DFT results

HSE run on HP3-SiS2, point defect Li_Si, 1 of 8 replaced finished: calculated E_LUMO − E_HOMO = 1.727 eV, net spin magnetic moment per cell = 1 μ_B, maximum local spin moment = 0.266 μ_B
OFR2 run on ordered In0.75Ga0.25As0.625Sb0.375 (space group Pm), point defect Si_As (site 3 of 5), 1 of 10 replaced finished: calculated E_LUMO − E_HOMO = 0.000 eV
HSE run on Sb4Te3 (space group R-3m) (remark: doubtful: the k-points may have missed a band edge, or a crossing of bands) finished: calculated E_LUMO − E_HOMO = 0.052 eV
GGA-PBEsol run on SnZnCu2S4 (space group P-42c), point defect In_Sn, 1 of 4 replaced finished: calculated E_LUMO − E_HOMO = 0.000 eV
GGA-PBEsol run on ordered Sn0.125Si0.875 (space group Pmm2) finished: calculated E_LUMO − E_HOMO = 0.000 eV
GGA-PBEsol run on ordered In0.375Ga0.5Al0.125Sb (space group Cm), point defect Sb_In^× (site 1 of 3), 48-atom supercell (remark: doubtful: the moment doesn't fit the electron count, so bands are partly filled on this k-mesh) finished: calculated E_LUMO − E_HOMO = 0.000 eV
optB88-vdW run on ordered CuIn0.5Ga0.5Te2 (space group I-42m) finished: calculated E_LUMO − E_HOMO = 0.000 eV
HSE run on VOF2 (space group Pnn2) finished: calculated E_LUMO − E_HOMO = 3.486 eV, maximum local spin moment = 0.806 μ_B
RS-DDH run on TaAlCa2O6 (space group P21/c), point defect N_O (site 1 of 3), 1 of 24 replaced finished: calculated E_LUMO − E_HOMO = 3.049 eV, net spin magnetic moment per cell = 1 μ_B, maximum local spin moment = 0.652 μ_B
DFT-LDA run on ordered Cd0.8Hg0.2Te (space group Cm), point defect H_i^×, 30-atom supercell finished: calculated E_LUMO − E_HOMO = 0.000 eV, calculated largest spacing between adjacent energy levels near the Fermi level = 0.225 eV [observed: undoped Cd0.8Hg0.2Te (alloy, F-43m): band gap 1.05 eV (300 K, optical transmission)]
HSE run on VTiO4 (space group P-1) finished: calculated E_LUMO − E_HOMO = 2.710 eV, maximum local spin moment = 0.782 μ_B
HSEsol+SOC run on InGa5Sb6 (space group R3), neutral In-on-Ga antisite (site 2 of 3), 24-atom cell finished: calculated E_LUMO − E_HOMO = 0.116 eV
N12 run on cubic antiperovskite Ca3GeO (space group Pm-3m), Si substituting for O, 1 in 8 (remark: doubtful: the moment doesn't fit the electron count, so bands are partly filled on this k-mesh) finished: calculated E_LUMO − E_HOMO = 0.000 eV
r2SCAN+SOC run on La8PtGe5 (space group I-4) finished: calculated E_LUMO − E_HOMO = 0.000 eV
HSE run on InSb (space group P3m1), point defect S_Sb, 1 of 18 replaced finished: calculated E_LUMO − E_HOMO = 0.000 eV
MS0 run on WMoSTe3 (space group P3m1), neutral W vacancy (next to 3 S and 3 Te), 48-atom cell finished: calculated E_LUMO − E_HOMO = 0.045 eV